AlVO$_{4}$ (aluminium vanadate) [#13], neutral O vacancy (next to 2 Al and 1 V), supercell size: 24 atoms by DFT (PBEsol) => computed energy of the lowest unoccupied state relative to the highest occupied state 0.000 eV
As$_{2}$SSe$_{2}$ [#166], two-dimensional (2D) nanosheet, 2 monolayers by HSE06+D3 => E$_{vac}$ − E$_{VBM}$ 5.51 eV
Sn$_{2}$IrRhBa [#129], neutral Sn on the Rh site, supercell size: 30 atoms by optB88-vdW => DOS near E$_{F}$ (about ±0.4 eV) 0.640 states/eV per atom
(11$\bar{2}$0) Y$_{3}$Sb$_{2}$Se surface [#164], 4.2 Å thick by N12 (remark: doubtful: it includes the strain energy of another functional's geometry) => surface formation energy 0.84 J/m²
Cr$_{2}$MnB$_{4}$ [#71] by BEEF-vdW => net magnetic moment μ 0.19 μB/atom
YCuSb2 [P4/nmm], (100) surface, 8.5 Å film by rev-vdW-DF2 => DOS near E$_{F}$ (about ±0.2 eV) 0.478 states/eV per atom
InAu$_{3}$Pd [#63] by MACE-MPA-0 (machine-learned potential) => lowest zone-center optical phonon frequency (negative if imaginary) 36.58 cm⁻¹
(010) In$_{5}$Rh$_{2}$Ba surface [#71], 19.5 Å thick by DFT (r2SCAN) => DOS near E$_{F}$ (about ±0.2 eV) 0.509 states/eV per atom
NiTi$_{3}$S$_{6}$ [#163], Hf substitutional on Ti (site 2 of 2), substituted fraction x = 1/12 by DFT (r2SCAN) => substitution energy -0.38 eV
CdI2, S substituting for I in a sheet, 1 in 24 by HISS (remark: doubtful) => CBM depth below vacuum 5.64 eV
Al$_{4}$Nb$_{2}$Y [#139] by DFT (r2SCAN) => lattice parameter a 6.887 Å, unit-cell parameter c 5.471 Å
(10$\bar{1}$1) Sn$_{4}$SbP$_{2}$ surface [#166], 3.5 Å thick by DFT (PBEsol) => DOS near E$_{F}$ (about ±0.2 eV) 0.480 states/eV per atom
Cu3AsS4 [Pmn21], Sb substituting for S (site 2 of 3), 1 in 16 by hybrid DFT (HSE06) => computed width of the largest electronic gap close to E$_{F}$ 0.391 eV, computed energy of the lowest unoccupied state relative to the highest occupied state 0.000 eV; vs measured: undoped Cu3AsS4 (Pmn21): band gap 1.36 eV
Mg3MnO4 [I4/mmm], (100) surface, 8.5 Å film by DFT (PBEsol) (remark: not the ground state) => net magnetic moment μ 0.62 μB/atom
wolframite-type magnesium molybdate [#13], P substitutional on O (next to 1 Mg and 2 Mo), with 6.25% phosphorus by DFT (r2SCAN) => lattice parameter a 4.651 Å, length of lattice vector b 5.945 Å, unit-cell parameter c 5.177 Å, average bond length at the dopant site (3 nearest neighbors) 2.201 Å, change in cell volume per atom 8.432 %
BaSrPt2Ga2 [P-3m1], (11-20) surface, 8.7 Å film by hybrid DFT (HSE06) => DOS near E$_{F}$ (about ±0.2 eV) 0.494 states/eV per atom